* Ti-Ta-Al compound TiTaAl₆ (P4/mmm, no. 123): r²SCAN mean atomic volume 15.6 Å³/atom
* Sc3AlN4 (Pm-3m), at 15 GPa: GGA-PBEsol calculated electronic band gap 0.16 eV
* Al₃As₂P (P6₃mc, no. 186): vdW-DF-cx (remark: doubtful: it includes the strain energy of another functional's geometry) E_form -0.51 eV per atom
* lanthanum cobalt phosphide LaCoP (I4₁md, no. 109): optB88-vdW E_form -1.00 eV per atom
* As₃H₄PRa₄ (R3m, no. 160): GGA-PBEsol mean atomic volume 27.0 Å³/atom
* MgLi5 (P-62m): HSE calculated electronic band gap 0.00 eV
* VGa (Cmcm): r²SCAN+SOC DOS within ~0.2 eV of E_F 0.472 states/eV per atom, average band velocity magnitude at E_F 2.960 10⁵ m/s
* Mg-Y-Au-Hg compound MgYAu₂Hg₂ (P3̄m1, no. 164), cell parameters taken from MgYAu₂Zn₂: GGA-PBEsol calculated electronic band gap 0.00 eV
* 1T-titanium diselenide: r²SCAN calculated electronic band gap 0.00 eV; vs expt.: band gap = 0.07 eV
* PRuSe (P2₁/c, no. 14): HSE calculated direct band gap 1.614 eV
* ordered In₀.₅Ga₀.₅S (R3m, no. 160): HSE06+D3(BJ) (remark: without LO-TO splitting) ω_max(Γ) 350 cm-1
* PbSSeSn (Pmm2, no. 25), +2% isotropic strain within the (100) plane: SevenNet-l3i5 (machine-learned potential) strain energy 4.796 meV per atom, avg. in-plane stress (+ = tension) 1.335 GPa
* BSF (P3m1): PET-MAD-S 1.6+D3(BJ) (machine-learned potential) directionally averaged lattice thermal conductivity κ_L at 300 K 21.22 W/m-K, basal-plane (⊥ c) lattice thermal conductivity at T = 300 K 30.77 W/m-K, c-axis κ_lat at 300 K 2.113 W/m-K, mean phonon thermal conductivity κ_ph at 300 K, excluding phonon-isotope scattering 21.63 W/m-K
* NaRhBr6 (R-3): PBEsol+DMFT largest local d moment surviving at long times in the paramagnet 0.100 μ_B, maximum short-time (τ = 0) d-shell moment 1.244 μ_B, quasi-particle mass in units of the bare band mass 1.032
* Ga₃Ge₂O₁₄SbSr₃ (P321, no. 150), -1.5% isotropic strain within the (0001) plane: GGA-PBEsol mean atomic volume 13.2 Å³/atom
* Ti-Ir-Co-Al compound TiIrCoAl (F4̄3m, no. 216): WC magnetic moment 0.25 Bohr magnetons per atom
* Cr-Re-Fe-Al compound Cr₃ReFe₂Al₂ (Fmmm, no. 69): GGA-PBEsol Debye temperature from elastic constants 548.9 K
* hexagonal PtSn: HSEsol+SOC DOS within ~0.2 eV of E_F 0.295 states/eV per atom, average band velocity magnitude at E_F 12.45 10⁵ m/s
* ordered GaP₀.₂As₀.₂Sb₀.₆ (R3m, no. 160), cell parameters taken from Al₅PAsSb₃: r²SCAN (remark: without LO-TO splitting) ω_max(Γ) 344 cm-1
* ordered GaAs₀.₂₅Sb₀.₇₅ (R3m, no. 160): r²SCAN E_form -0.26 eV per atom
* BaCF₂O₃Zn (P6₃/m, no. 176): GGA-PBEsol E_form -2.41 eV per atom
* Mg6Ag2Pd (P-3m1), on the lattice of Mg6Rh2Pd: r²SCAN phonon resistivity ρ_ph perpendicular to c at T = 300 K 3.664 micro-ohm cm, ρ_ph(300 K) along c 4.593 micro-ohm cm, electron-phonon coupling constant λ 0.185, mean free path l_e of conduction electrons at 300 K 27.42 nm
* CaMg2Se3 (Immm): SG4 lowest optical-branch frequency at the BZ center (negative for an imaginary mode) 90.16 cm-1, mean electronic dielectric constant ε_∞ 6.581, mean long-wavelength refractive index 2.565
* iron cobalt germanide Fe₂Co₃Ge (P3̄m1, no. 164), uniaxial strain ε = -3% along [0001]: GGA-PBEsol mean atomic volume 11.0 Å³/atom
* scandium sulfide Sc₂S (P4/nmm, no. 129): SG4 mean atomic volume 20.1 Å³/atom
* Cr-Co compound Cr₃Co (Pmmm, no. 47): MEAM (force field) (remark: without LO-TO splitting) ω_max(Γ) 245 cm-1
* Zr5Cd (P4/mmm): GGA-PBEsol resistivity ρ at 300 K 58.6 micro-ohm cm
* MoRu2 (Cmcm): MACE-MPA-0 (machine-learned potential) (remark: without LO-TO splitting) ω_max(Γ) 183 cm-1
* L11 PtPd (R-3m): rev-vdW-DF2 DOS within ~0.2 eV of E_F 1.947 states/eV per atom, average band velocity magnitude at E_F 3.394 10⁵ m/s
* Hf-Nb-Au compound Hf₂NbAu (P4/mmm, no. 123): r²SCAN+SOC E_form -0.31 eV per atom
* In4NP3 (R3m): HSEsol mean atomic volume 22.4 Å³/atom
* Sr2CuZn (R3m), +2.4% uniaxial strain along [11-20]: GGA-PBEsol mean atomic volume 31.6 Å³/atom